According to GGA-PBEsol, K₅AuAs₂ in #194 (-0.8% (10-10) biaxial strain) has a lattice constant c of 19.00 Å, a density of 3.384 g/cm³, a mean distance to the nearest neighbour of 2.969 Å, a shortest distance from As to its first shell of neighbours of 2.467 Å, a longest distance from As to its first shell of neighbours of 2.467 Å and a strain normal to the (10-10) plane of 0.537 %. As measured, unstrained K5AuAs2 (P63/mmc) has a = 5.73, c = 19.216 Å (single crystal, single-crystal X-ray diffraction).